DFT results

Formula & Symmetry & System & measured & Theory & Remark & Result \\
\hline
VPdPt & Fddd & - & - & HSE & - & theoretical electronic band gap 0.0 eV \\
Ga₂ScAl₃N₄P₂ & Cm & ε_biax = +1% in the (001) plane & - & r²SCAN & - & energy relative to the unstrained structure 1.944 meV atom⁻¹; average in-plane stress (σxx + σyy)/2 (tensile > 0) 2.235 GPa \\
Ca₃Sn₂O₇ & I4/mmm & in the Ca₃V₂O₇ lattice & - & GW (G₀W₀@r²SCAN) & - & theoretical electronic band gap 6.7 eV \\
KCd2Mg2As3 & R-3m & - & - & HSE & - & theoretical lowest direct bandgap 0.515 eV \\
Cr13CoIr2 & P4/mmm & - & - & GGA-PBEsol & doubtful & lowest optical phonon frequency at Γ (imaginary shown as negative) 13.87 cm-1 \\
Pd₂MnGa & Fm3̄m & - & - & r²SCAN & - & mean atomic volume 15 Å³/atom \\
Cu₄Zr₂Te₅S & Cm & biaxially strained by +4.5% in the (001) plane, cell otherwise fixed & - & evGW@r²SCAN & - & theoretical lowest direct bandgap 1.051 eV \\
Mg₂BeCd₃S₆ & P3m1 & - & - & GGA-PBEsol & - & conduction-band effective mass 0.21 mₑ \\
MgMnMo₂O₈ & P2 & - & - & mBJ & - & total magnetic moment per atom 0.4 μ_B/atom \\
rutile WO2 & P42/mnm & - & WO2 (P21/c): formation enthalpy = -589.6 kJ/mol (298 K, Kubaschewski thermochemical tables) & LDA & - & ΔEf -2.4 eV per atom \\
Sr2Ta2O7 & C2/m & - & - & r²SCAN & - & Hill-averaged shear modulus GH 25.07 GPa; Hill-averaged Young's modulus 68.79 GPa; VRH Poisson's ratio 0.372; aggregate compressional wave velocity VP 4.745 km s⁻¹; isotropic aggregate VS 2.142 km s⁻¹ \\
Fr2TeCl6 & Fm-3m & - & - & GGA-PBEsol & - & bulk modulus B0 11 GPa \\
BaPb₃ & R3̄m & +1.5% [0001] uniaxial strain & - & PBEsol+D3(BJ) & - & average DOS within approximately ±0.4 eV of the Fermi level 0.513 states/eV per atom \\
infinite-layer SrCuO₂ & - & +1.5% [001] uniaxial strain & unstrained SrCuO2 (phase not stated): optical gap = 1.8 eV (charge-transfer gap) & HISS & - & theoretical electronic band gap 0.0 eV \\
TiIrCu₄ & F4̄3m & ε_biax = +1.2% in the (001) plane & - & LDA & - & average DOS within approximately ±0.2 eV of the Fermi level 0.757 states/eV per atom; energy relative to the unstrained structure 3.918 meV atom⁻¹; average in-plane stress (σxx + σyy)/2 (tensile > 0) 4.333 GPa \\
SbCl₅ & P6₃/mmc & under an applied pressure of 1 GPa & - & PBEsol+D3(BJ) & - & conduction-band effective mass 0.43 mₑ \\